Task: estimate the PET-OMAD-S (machine-learned potential) result for Ag2 Hg1 in P-6m2.
Answer: volume 18 Å³ per atom

Task: estimate the DFT-PBEsol result for Sn5C4Ge in Imm2.
Answer: volume 18 Å³ per atom

Q: What does revPBE give for Ni2 Pd1 Si4 Ti1 in Pm (biaxially strained by -2% in the (001) plane)?
A: The volume is 14 Å³ per atom.

Task: estimate the MACE-MPA-0 (machine-learned potential) result for Nb2 O6 Yb1 in P4/mmm.
Answer: volume 14 Å³ per atom

Q: What does DFT-PBE give for O4 Si1 Sn1 in P2 (-0.75% [010] uniaxial strain)?
A: The volume is 15 Å³ per atom.

Task: estimate the DFT (LDA) result for Ge2Si3 in R-3m (+4.5% biaxial strain in the (11-20) plane).
Answer: volume 22 Å³ per atom

Q: What does DFT-PBEsol give for Al3 As4 In1 in Amm2 (biaxially strained by -0.5% in the (010) plane)?
A: The volume is 24 Å³ per atom.

In experiments on unstrained BN (F-43m), the volume is 5.91 Å³/atom (diffraction).
Q: What does GFN1-xTB (tight binding) give for zincblende BN (biaxially strained by -1.5% in the (111) plane)?
A: The volume is 6 Å³ per atom.

Q: What does rev-vdW-DF2 give for SnSeTe in P63mc?
A: The volume is 28 Å³ per atom.

Q: What does revPBE+D3(BJ) give for In2 S1 Se1 in P-3m1?
A: The volume is 28 Å³ per atom.

Task: estimate the DFT-PBEsol result for S3 W1 in P4/ncc (at 1.5 gigapascals).
Answer: volume 22 Å³ per atom

Task: estimate the DFT (LDA) result for Ta1 W1 in Cmmm.
Answer: volume 16 Å³ per atom